DFT results

Sn₄MgCd₃O₈, two-dimensional structure
functional: DFT (r2SCAN)
remark: doubtful
CBM depth below vacuum: 3.67 eV

ditantalum pentoxide (Ta₂O₅) (space group Cmmm, No. 65), (010) surface, 19.5 Å thick film
functional: DFT (r2SCAN)
CBM depth below vacuum: 4.54 eV
expt.: Ta2O5 (phase not stated): electron affinity 3.3 eV

ordered Mg₀.₂₅Zn₀.₇₅O (space group R-3m, No. 166), (11-20) surface, 7.6 Å thick film
functional: DFT (PBE)
CBM depth below vacuum: 4.67 eV

alpha-germanium(II) selenide, two-dimensional structure, number of layers: 3
functional: rev-vdW-DF2
CBM depth below vacuum: 3.85 eV
expt.: GeSe (Pnma): electron affinity 4.27 eV (ionisation energy less the band gap)

zinc-blende gallium(III) antimonide (space group F-43m, No. 216), (110) surface, 13.2 Å thick film
functional: DFT (PBE)
CBM depth below vacuum: 4.09 eV
expt.: electron affinity 4.06 eV (single crystal, (110) face, photoelectric threshold minus gap)

KSbS2 (space group C2/c), (001) surface, 5.9 Å film
functional: DFT (PBE)
CBM depth below vacuum: 3.37 eV

In₆TeS₅, two-dimensional structure
functional: DFT (PBE)
remark: doubtful
CBM depth below vacuum: 4.33 eV

InGaAlAs₃ (space group Cm, No. 8), (010) surface, 8.2 Å thick film
functional: revPBE
CBM depth below vacuum: 3.73 eV

cubic diamond (carbon), (110) surface, film thickness: 11.4 Å, termination: H
functional: DFT (PBEsol)
CBM depth below vacuum: 0.99 eV

In₅Sb₄Bi (space group Imm2, No. 44), (100) surface, 7.0 Å thick film
functional: AM05
CBM depth below vacuum: 4.15 eV

ordered In₀.₅Ga₀.₅Se (space group P6₃mc, No. 186), two-dimensional structure, number of layers: 3
functional: SCAN
remark: doubtful
CBM depth below vacuum: 4.24 eV

rhombohedral lithium metaniobate (space group R3c, No. 161), (11-20) surface, 10.4 Å thick film
functional: HSE06@PBE
CBM depth below vacuum: 2.82 eV
expt.: LiNbO3 (R3c): electron affinity 1.5 eV

LuTlPI (space group R3m, No. 160), two-dimensional structure, number of layers: 3
functional: r2SCAN+rVV10
remark: doubtful
CBM depth below vacuum: 4.53 eV

monoclinic hafnium(IV) oxide (space group P2₁/c, No. 14), (001) surface, 13.1 Å thick film
functional: HSE06@PBE
CBM depth below vacuum: 2.76 eV
expt.: HfO2 (phase not stated): electron affinity 2.5 eV

wurtzite aluminium arsenide, (11-20) surface, 6.0 Å thick film
functional: DFT (r2SCAN)
CBM depth below vacuum: 4.45 eV
expt.: AlAs (F-43m): electron affinity 3.5 eV (300 K)

GaAlP2 (space group P-4m2), (100) surface, 9.7 Å film
functional: DFT (PBE)
CBM depth below vacuum: 4.50 eV

BiYO₃ (space group P3m1, No. 156), (11-20) surface, 5.6 Å thick film
functional: HSE06@PBE
CBM depth below vacuum: 1.62 eV

3R-MoS2 (space group R3m), sheet, 3 layers
functional: PBE0@PBE
remark: doubtful
CBM depth below vacuum: 3.69 eV
expt.: MoS2 (P63/mmc): electron affinity 4 eV

alpha-zinc(II) chloride, (110) surface, 6.2 Å thick film
functional: DFT (PBE)
CBM depth below vacuum: 3.77 eV

TiSnS4 (space group Imma), (110) surface, 10.0 Å film
functional: hybrid DFT (HSE06)
CBM depth below vacuum: 5.07 eV

cuprite-type disilver oxide, (111) surface, 10.9 Å thick film
functional: DFT-LDA
CBM depth below vacuum: 5.08 eV

moganite (silicon(IV) oxide), (001) surface, 13.7 Å thick film
functional: DFT-LDA
CBM depth below vacuum: 5.00 eV
expt.: SiO2 (amorphous): electron affinity 0.9 eV (298 K)

lanthanum orthoniobate (LaNbO₄) (space group I4₁/a, No. 88), (001) surface, 11.5 Å thick film
functional: DFT (PBEsol)
CBM depth below vacuum: 3.02 eV

cubic aluminium antimonide, (110) surface, 10.8 Å thick film
functional: DFT (r2SCAN)
CBM depth below vacuum: 4.35 eV
expt.: electron affinity 3.6 eV (single crystal, (110) face, 300 K)